[GW (G₀W₀@LDA)] zincblende magnesium monosulfide: calculated Eg = 5.05 eV
[PET-OMat-S (machine-learned potential)] KMoAsCl2 (space group P-6m2, hexagonal) (remark: without LO-TO splitting): highest phonon wavenumber at q = 0 (without LO–TO splitting) = 275 1/cm
[GGA-PBE] LaAu3SiAl (space group P2/m, monoclinic), -1.5% strain applied along the [100] axis: calculated Eg = 0.00 eV
[PBE+D3(BJ)] Nb4SSe7 (space group P3m1, trigonal), (0001) in-plane biaxial strain of -3%: strain energy Es = 24.62 meV/atom, average in-plane stress (tensile positive) = -6.496 GPa
[HSE06@PBE] gallium monosulfide (space group R3m, rhombohedral), at the lattice parameters of GaSe: calculated Eg = 1.52 eV; vs expt.: GaS (3-layer polytype, R3m): band gap = 2.53 eV (nanostructure, optical)
[PET-OMat-S (machine-learned potential)] LaNdH6 (space group R-3m, rhombohedral) (remark: without LO-TO splitting): highest phonon wavenumber at q = 0 (without LO–TO splitting) = 1107 1/cm
[PET-OMat-S (machine-learned potential)] silver chromium disulfide (space group R3m, rhombohedral): mean atomic volume = 18.5 Å^3/atom; vs expt.: volume = 17.93 Å³/atom (4 K, diffraction)
[r²SCAN] palladium, under 1.5 GPa pressure: calculated Eg = 0.00 eV; vs expt.: Pd (Fm-3m) at ambient pressure: band gap = 0 eV (a metal, no gap)
[GGA-PBE] tantalum(IV) carbide (space group P-6m2, hexagonal), at the lattice parameters of MoC: calculated Eg = 0.00 eV
[LDA] cubic ferric fluoride (space group Pm-3m, cubic), (001) in-plane biaxial strain of -0.8%: mean atomic volume = 13.4 Å^3/atom; vs expt.: unstrained FeF3 (R-3c): volume = 12.98 Å³/atom (diffraction)
[r²SCAN] In2AlP2As (space group Cm): calculated Eg = 1.45 eV
[PBE+D3(BJ)] Zn2AsBr (space group P3m1): DOS near EF (about ±0.4 eV) = 0.245 states/eV per atom